MgTa2N4 in P63mc by DFT (r2SCAN) -> density 8.77 g cm⁻³, energy relative to competing phases 107 meV atom⁻¹, energy of cohesion 6.44 eV per atom
tetragonal CuCl2 in I41/a, No. 88 by DFT (r2SCAN) -> maximum on-site magnetic moment 0.58 μB, magnetisation μ_0M 0.18 T, energy gain of the FM state over the most stable alternative spin configuration 4 meV per magnetic atom [lab value: CuCl2 (C2/m): ordered moment 0.5 μB (for Cu, at 2 K, by neutron diffraction, on a powder)]
chalcopyrite ZnSnAs2 by r2SCAN+rVV10 -> density 5.55 g cm⁻³, energy relative to competing phases -98 meV atom⁻¹, energy of cohesion 3.07 eV per atom [lab value: density 5.53 g/cm³ (chalcopyrite, pycnometric)]
orthorhombic V5Tc5O24 in P21212, No. 18 by hybrid DFT (HSE06) -> maximum on-site magnetic moment 1.49 μB, magnetisation μ_0M 0.00 T, energy gain of the FM state over the most stable alternative spin configuration -67 meV per magnetic atom